LaCuGaAl2 (Imm2, orthorhombic) / r2SCAN / ρ(300 K) 17.2 micro-ohm cm
Hf3ZrIn2C2 (P3m1) / PBEsol / ρ(300 K) 12.8 micro-ohm cm
CoCuSn4 (P4/mmm, tetragonal) / r2SCAN / ρ(300 K) 15.3 micro-ohm cm
W2VSi2 (P4/mbm, tetragonal) / r2SCAN / ρ(300 K) 86.7 micro-ohm cm
WCuPtNi (I-4m2, tetragonal) / r2SCAN / ρ(300 K) 30.7 micro-ohm cm
HfVC (Fmmm, orthorhombic) / PBEsol / ρ(300 K) 40.4 micro-ohm cm
rock-salt HfN (Fm-3m), +0.8% uniaxial strain along [111] / PBEsol / ρ(300 K) 11.2 micro-ohm cm; vs measured: unstrained HfN (Fm-3m): resistivity = 33 μΩ cm (295 K, handbook value)
Ti2TaNbRu4 (P4/mmm, tetragonal) / r2SCAN / ρ(300 K) 49.3 micro-ohm cm
V2Ta (P-3m1, trigonal) / PBEsol / ρ(300 K) 35.8 micro-ohm cm
Ta2Pd (I4/mcm) / r2SCAN / ρ(300 K) 68.6 micro-ohm cm
Sc2Zr2Cu (I4/mmm), on the lattice of Sc2Zr2Ag / r2SCAN (remark: doubtful) / ρ(300 K) 142.7 micro-ohm cm
TiAlB4 (P6/mmm, hexagonal), SL with (m, n) = (2, 2) / r2SCAN / ρ(300 K) 11.4 micro-ohm cm
LaYS2 (R-3m, rhombohedral) / r2SCAN / ρ(300 K) 21.0 micro-ohm cm
HfNb2C2 (Immm, orthorhombic) / r2SCAN / ρ(300 K) 17.2 micro-ohm cm
BaIn5 (P6/mmm) / PBEsol / ρ(300 K) 37.1 micro-ohm cm
Ag3Al5 (Cmm2, orthorhombic) / PBEsol / ρ(300 K) 7.8 micro-ohm cm